DFT results

K1 S2 Sn1 [R-3m, No. 166], under uniaxial strain of +1% in the [0001] direction; PBEsol; atomic volume: 25 Å³ per atom; vs expt.: unstrained K1 S2 Sn1 (R-3m): volume 24.89 Å³/atom (diffraction)
N2 Sc1 Y1 [P4/mmm, No. 123], under uniaxial strain of +1.6% in the [110] direction; PET-MAD-S 1.6 (machine-learned potential); atomic volume: 13 Å³ per atom
Ni2Ge [P63/mmc]; LDA; atomic volume: 11 Å³ per atom
B2NSb [P-6m2]; rev-vdW-DF2; atomic volume: 15 Å³ per atom
MgZnO2 [C2], +1.5% uniaxial strain along [010]; PBEsol; atomic volume: 12 Å³ per atom
Au1 Cu1 Sn2 [Imm2, No. 44]; optB88-vdW; atomic volume: 22 Å³ per atom
Ti3AlB [Pm-3m]; LDA; atomic volume: 15 Å³ per atom
Al2 As1 In1 N2 [Imm2, No. 44]; PET-OMAD-S (machine-learned potential); atomic volume: 15 Å³ per atom
Cd3 S6 W1 [Fm-3m, No. 225]; PET-OMAD-S (machine-learned potential); atomic volume: 23 Å³ per atom
N1 Ta1 V1 [P4/nmm, No. 129]; PET-OMAD-S (machine-learned potential); atomic volume: 11 Å³ per atom
otavite (cadmium(II) carbonate), biaxially strained by +0.75% in the (10-10) plane; r2SCAN; atomic volume: 12 Å³ per atom; vs expt.: unstrained CdCO3 (R-3c): volume 11.39 Å³/atom (diffraction)
C40 tantalum digermanide; PET-MAD-S 1.6 (machine-learned potential); atomic volume: 16 Å³ per atom; vs expt.: volume 15.79 Å³/atom (diffraction)
ordered Ba<sub>0.5</sub>Ca<sub>0.5</sub>Hf<sub>0.5</sub>Ti<sub>0.5</sub>O<sub>3</sub> [I-4, No. 82], pressurized to 5 GPa; PET-OMAD-S+D3(BJ) (machine-learned potential); atomic volume: 12 Å³ per atom
bcc elemental tin; r2SCAN; atomic volume: 27 Å³ per atom; vs expt.: Sn (I41/amd): volume 27.06 Å³/atom (298 K, diffraction)
Ag1 Al1 Mo12 Pt2 [P2/m, No. 10], biaxially strained by -1% in the (010) plane; SCAN; atomic volume: 15 Å³ per atom
ordered AlAs<sub>0.5</sub>P<sub>0.5</sub> [P-4m2, No. 115], under uniaxial strain of -0.5% in the [110] direction; PBE; atomic volume: 22 Å³ per atom
B2 N1 P1 [Cmm2, No. 35], pressurized to 1 GPa; r2SCAN+D3(BJ); atomic volume: 12 Å³ per atom
Ag1 Se1 Te2 [I4/mmm, No. 139], under uniaxial strain of -3% in the [001] direction; PBEsol; atomic volume: 25 Å³ per atom
K3W4O12 [Im-3m]; PET-MAD-S 1.6 (machine-learned potential); atomic volume: 12 Å³ per atom
Co2 Ni1 Ru1 Si8 [Cm, No. 8]; GFN1-xTB (tight binding); atomic volume: 15 Å³ per atom
double perovskite Ba<sub>2</sub>ScNbO<sub>6</sub> [Fm-3m, No. 225]; SevenNet-0 (machine-learned potential); atomic volume: 14 Å³ per atom
Br2 Cd1 P2 Y2 [R3m, No. 160]; PBE; atomic volume: 30 Å³ per atom
B2 PdAl [Pm-3m, No. 221], pressurized to 20 GPa; PBEsol; atomic volume: 13 Å³ per atom
C1 Cr1 N2 Nb2 [Immm, No. 71], biaxially strained by +2.4% in the (001) plane; PBEsol; atomic volume: 10 Å³ per atom